Simulation summary

formula & symmetry & system & lab value & method & result \\
\hline
NbTa$_3$Co$_7$Cu & P3m1, No. 156 & - & - & PET-OMat-S (machine-learned potential) & VRH shear modulus G 86.62 GPa; Hill Young's modulus E$_H$ 227.8 GPa; c$_{11}$ 357.4 GPa; c$_{12}$ 134.0 GPa; c$_{13}$ 134.6 GPa; c$_{33}$ 327.5 GPa \\
Zr2Ta5 & I4/mmm & - & - & MACE-MPA-0 (machine-learned potential) & c$_{44}$ 42.77 GPa; Poisson's ratio from the Hill-averaged bulk and shear moduli 0.392; polycrystalline longitudinal sound velocity 3.684 km/s; polycrystalline transverse sound velocity 1.552 km/s; Debye temperature (elastic) 193.9 K \\
Mg$_2$AlSbN$_4$ & Pmn2$_1$, No. 31 & +1.5% axial strain along [001] at fixed cross-section & - & HSE06 & calculated minimum direct energy gap 3.046 eV; m$_h$* (harmonic average over directions) 1.271 mₑ; E$_{strain}$ 2.153 meV atom⁻¹; uniaxial normal stress (compression negative) 3.854 GPa \\
Pt$_2$Li & Fd-3m, No. 227 & - & - & r2SCAN & density of states N(E) averaged over approximately E$_F$ ± 0.2 eV 0.364 states/eV per atom \\
BaB$_2$GeO$_6$ & R-3, No. 148 & - & - & SCAN+rVV10 & mean atomic volume 11.6 A^3/atom \\
ordered CdSn$_{0.5}$Si$_{0.5}$As$_2$ & Aem2, No. 39 & - & - & PET-OMAD-S (machine-learned potential) & K$_0$ 57 GPa \\
C$_5$H$_5$ClIP & P2$_1$/m, No. 11 & - & - & HSE06+D3(BJ) & calculated minimum direct energy gap 3.856 eV \\
Ni$_3$CuAl$_2$ & P3m1, No. 156 & (11-20)-plane biaxial strain: +1.2% & - & HISS & density of states N(E) averaged over approximately E$_F$ ± 0.2 eV 0.361 states/eV per atom; E$_{strain}$ 2.946 meV atom⁻¹; average of the two in-plane principal stresses (tension taken as positive) 3.129 GPa \\
RbScGaF7 & Amm2 & - & - & r2SCAN & unit-cell parameter a 3.978 angstrom; lattice parameter b 6.359 angstrom; lattice constant c 10.65 angstrom; mass per unit volume 4.107 g/cm3; average nearest-neighbor distance ⟨d$_{NN}$⟩ 2.078 angstrom \\
CsCl-type VRu & - & -1.2% [111] uniaxial strain & unstrained VRu (Pm-3m): volume = 13.50 Å³/atom (diffraction) & CHGNet 0.3.0 (machine-learned potential) & mean atomic volume 13.7 A^3/atom \\
MnPdSeS$_3$ & Cm, No. 8 & -0.8% [010] uniaxial strain & - & M06-SX & calculated bandgap energy 0.00 eV \\
CrAl$_8$ & I4/mmm, No. 139 & - & - & PBEsol & mean atomic volume 15.5 A^3/atom \\
Hf2Co3Si & P63/mmc & - & - & PBEsol+SOC & density of states N(E) averaged over approximately E$_F$ ± 0.4 eV 0.836 states/eV per atom \\
FePtNi$_4$ & Cmmm, No. 65 & - & - & r2SCAN & mean atomic volume 11.7 A^3/atom \\
perovskite KZnF3 & Pm-3m & +1.2% biaxial strain in the (110) plane & unstrained KZnF3 (Pm-3m): static permittivity = 8.85 & PBEsol & static ε$_r$ 10.1 \\
PbCuSeF & P4/nmm, No. 129 & - & - & HSE06 & formation enthalpy -1.15 eV per atom \\